According to HSE06, cubic Rh₂SnPb₃ (Pn3̄m) has a V/N of 23.1 Å³ per atom.

At the SevenNet-0 (machine-learned potential) level, cubic antiperovskite Mg₃NP shows a V/N of 14.5 Å³ per atom.

According to r²SCAN, tetragonal KNa₂PO₄ (I4̄2m) has a V/N of 13.8 Å³ per atom.

At the MACE-MPA-0 (machine-learned potential) level, rhombohedral Pt₂Au₃ (R3̄m) ((0001) biaxial strain, ε = -1%) shows a V/N of 16.8 Å³ per atom.

At the PBEsol level, orthorhombic LaV₂CoIr (Cmcm) shows a V/N of 17.1 Å³ per atom.

According to vdW-DF3-opt1, hexagonal SiC (P6̄m2) has a V/N of 13.6 Å³ per atom. In experiments on SiC (R3m), the volume is 10.35 Å³/atom (diffraction).

At the r²SCAN level, tetragonal RhCu₂In (P4/mmm) (uniaxial strain ∥ [001]: +2.4%) shows a V/N of 14.3 Å³ per atom.

According to r2SCAN+D3(BJ), monoclinic InSbS₄ (P2/m) has a V/N of 22.9 Å³ per atom.

At the vdW-DF2 level, rhombohedral GaIn₄As₃Sb₂ (R3m) shows a V/N of 34.1 Å³ per atom.

According to r²SCAN, monoclinic ordered Mg₀.₅Hg₀.₅Se (C2/m) has a V/N of 25.3 Å³ per atom.

At the PET-OMAD-S+D3(BJ) (machine-learned potential) level, orthorhombic YSc₄AlN₆ (Pmmm) shows a V/N of 11.0 Å³ per atom.

According to r²SCAN, cubic MgIrAgAl (F4̄3m) has a V/N of 15.2 Å³ per atom.

At the PBEsol level, orthorhombic WIn₂AsO₈ (Cmmm) shows a V/N of 11.8 Å³ per atom.

According to PBEsol, tetragonal CoRu₃Pd₄Si₄ (I4̄2m) has a V/N of 13.8 Å³ per atom.

At the EAM (force field) level, β1-Cu3Al (Fm-3m) (+2% uniaxial strain along [001]) shows a V/N of 13.2 Å³ per atom.

According to PBEsol, tetragonal Nb₃Pt₂ (I4/mmm) has a V/N of 16.3 Å³ per atom.